Crystal	Space group	Case	measured	Theory	Result
Bi2SnZn	I-42d	+1.5% [001] uniaxial strain	-	PBEsol	lowest Γ-point phonon frequency excluding acoustic modes (imaginary reported as negative) 26.24 cm-1
GaCoFe2	F-43m	-	GaCoFe2 (Fm-3m): volume 11.99 Å³/atom (diffraction)	OFR2	mean atomic volume 11.3 Å³/atom
Ni3Si	Pm-3m	-	a = 3.497 Å (L1_2), density 7.87 g/cm³	r2SCAN	cell length a 3.465 Å; mass per unit volume 8.153 g/cc; average nearest-neighbor distance ⟨dNN⟩ 2.450 Å
AlCoRu	Cmcm	+1.6% biaxial strain parallel to (001)	-	optB88-vdW	net magnetic moment μ 0.70 Bohr magnetons per atom
Al3PtNb2	P63/mmc	-	-	PBEsol	K0 179 GPa
HgCdSe2	Cm	+1.5% biaxial strain parallel to (001)	-	N12	mean atomic volume 29.4 Å³/atom
Cu3Ba2P	Pmm2	-	-	r2SCAN	mean atomic volume 24.0 Å³/atom
Ru3LuB	Pm-3m	-	-	HSE06	formation energy per atom -0.43 eV per atom